| Formula | Space group | System | Method | Remark | Static k value | measured |
|---|---|---|---|---|---|---|
| Al5 N6 Sc1 | R3, #146 | - | PBE | - | 10.1 | - |
| F2 H1 Na1 | R-3m, #166 | - | PBEsol | - | 4.5 | - |
| tetragonal PbTiO3 | - | - | PBE | - | 32.9 | static permittivity = 200 (ceramic, approximate) |
| C2 Pb1 Si1 | P3m1, #156 | ε_biax = -1% in the (10-10) plane | PBE | doubtful | 15.0 | - |
| Mg1 O3 Zn2 | Imm2, #44 | +3% biaxial strain in (001), no Poisson relaxation | PBE | - | 9.7 | - |
| N2 Si1 Zn1 | R-3m, #166 | - | PBEsol | - | 42.1 | - |
| Ga1 In2 N4 Sc1 | P3m1, #156 | 2.5 GPa | PBE | doubtful | 13.2 | - |
| BiSbO4 | Cmmm | +1.6% uniaxial strain along [001] | PBE | - | 24.7 | unstrained BiSbO4 (C2/c): static permittivity = 20.1 (powder, dielectric measurement at 1 MHz) |
| BeS3 | P-421m | - | PBEsol | - | 14.6 | - |
| Al2PAs | P3m1 | - | PBEsol | - | 11.0 | - |
| rock-salt CsBr | Fm-3m | - | PBEsol | - | 5.8 | CsBr (Pm-3m): static permittivity = 6.6 |
| Cs2 O1 | R-3m, #166 | - | PBE | doubtful | 12.1 | - |